Calculations on Al2SbAsS6Se2 [P1] with DFT (PBEsol) (remark: doubtful) yield a hole mass (harmonic mean over directions) of 1.002 m_e. Calculations on AgAu2InBi2 [P-4m2] (at the lattice parameters of AgAu2InSb2) with hybrid DFT (HSE06) yield a calculated band gap of 0.00 eV. With HSE06+D3(BJ), we obtain for copper gallium telluride [Pm] ((001) plane strained biaxially by -0.8%) (remark: doubtful) a calculated band gap of 0.41 eV. Measurements on unstrained CuGaTe2 (I-42d) find a band gap of 1.2 eV. Calculations on Mg3CoO4 [Cmmm] with DFT (r2SCAN) (remark: doubtful: the run may have ended in a false, metastable or unconverged electronic or spin state) yield a hole mass (harmonic mean over directions) of 3.751 m_e. With HSE06+D3, we obtain for ScHSSe [Cmc2_1] a calculated smallest direct gap of 2.528 eV and a hole mass (harmonic mean over directions) of 0.506 m_e. Calculations on Lu4CuIn3 [P4/mmm] (+2.4% biaxial strain in the (001) plane) with SG4 (remark: doubtful) yield a density of states within about 0.2 eV of the Fermi level of 0.678 states/eV per atom. Calculations on Pd2TeSeS2 [P1] ((001) plane strained biaxially by -1%) with DFT (PBEsol) yield a volume of 21.1 Å³/atom. With DFT (PBEsol), we obtain for Na2PdS2 [Cmc2_1] a formation energy of -0.86 eV/atom. Calculations on LiScBi2O6 [R3] with DFT-LDA yield a calculated band gap of 0.81 eV. With SCAN+rVV10, we obtain for In2Al6As7Sb [P3m1] a formation energy of -0.42 eV/atom. With optB86b-vdW, we obtain for Sn2HgBi2 [I4/mmm] a calculated band gap of 0.00 eV. With PBEsol+DMFT, we obtain for TiMn2Se6 [P-3m1] (at 2 GPa) a largest lasting moment of a d shell in the paramagnet of 3.016 μB and a largest instantaneous moment of a d shell of 3.279 μB. Calculations on Ta8Ru3Zn [P4/mmm] with DFT (r2SCAN) (remark: without LO-TO splitting) yield a highest zone-center phonon frequency of 215 cm-1. Calculations on Nb4GaC2 [R-3m] (+1% uniaxial strain along [11-20]) with PET-MAD-S 1.6 (machine-learned potential) yield a volume of 14.5 Å³/atom. With DFT (r2SCAN), we obtain for Fe2OsB3 [R32] an elastic constant C33 of 699.4 GPa, an elastic constant C44 of 206.3 GPa, a Poisson's ratio (Hill average) of 0.254, a longitudinal speed of sound in a polycrystal of 7.414 km/s, a transverse speed of sound in a polycrystal of 4.257 km/s and an elastic Debye temperature of 679.6 K. Calculations on Lu2CuO4 [I4/mmm] with MACE-MPA-0 (machine-learned potential) yield a shear modulus (Hill average) of 54.80 GPa, a Young's modulus (Hill average) of 147.6 GPa, an elastic constant C11 of 305.4 GPa, an elastic constant C12 of 166.2 GPa, an elastic constant C13 of 58.26 GPa and an elastic constant C33 of 284.8 GPa.